Simulation summary

| Crystal | Space group | System | Method | Remark | Result | experimental value |
|---|---|---|---|---|---|---|
| NaLiTe | F-43m | - | PET-MAD-S 1.6 (machine-learned potential) | - | longitudinal speed of sound in a polycrystal 3.455 km/s; transverse speed of sound in a polycrystal 1.847 km/s; elastic Debye temperature 203.1 K | - |
| CsCl-type FeV | - | biaxial ε_∥ = -3%, (001) plane | DFT-LDA | - | theoretical band gap 0.00 eV | - |
| Ba2Y2LiAg3 | I4mm | [001] axis strained uniaxially by -0.5% | HISS | - | theoretical band gap 0.00 eV | - |
| Ti2Os3P2 | R3m | - | r²SCAN | without LO-TO splitting | top optical phonon 334 cm-1 | - |
| Rb2KWS4 | I-42m | - | r²SCAN | - | density of states within about 0.4 eV of the Fermi level 0.562 states/eV per atom; highest zone-centre vibration of the computed cell 430.1 cm⁻¹ | - |
| Co4CuAgAl2 | Cmmm | biaxial ε_∥ = +4.5%, (001) plane | HSE | - | theoretical band gap 0.00 eV | - |
| Al2CO | I-42d | -1% uniaxial strain along [100] | r²SCAN | - | theoretical band gap 2.29 eV | - |
| TaAuAl | P63/mmc | - | r²SCAN | - | energy of formation -0.22 eV/atom | - |
| CsK4H5 | C2/m | -0.5% biaxial strain in the (001) plane | GGA-PBEsol | - | energy relative to the unstrained cell 0.112 meV/atom; mean in-plane stress, positive in tension -0.151 GPa | - |
| ScAuS2 | R3m | - | DD-PBE0+SOC | - | theoretical smallest direct gap 1.925 eV | - |
| Ta2AuMg | P4/mmm | - | PET-OMat-S (machine-learned potential) | - | shear modulus (Hill average) 41.02 GPa; Young's modulus (Hill average) 110.8 GPa; elastic constant C11 206.4 GPa; elastic constant C12 69.54 GPa; elastic constant C13 103.8 GPa; elastic constant C33 146.5 GPa | - |
| 27R-SiC | R3m | [1-100] axis strained uniaxially by -3% | GGA-PBEsol | - | volume 10.1 Å³/atom | unstrained SiC (27-layer polytype, R3m): volume 10.34 Å³/atom (diffraction) |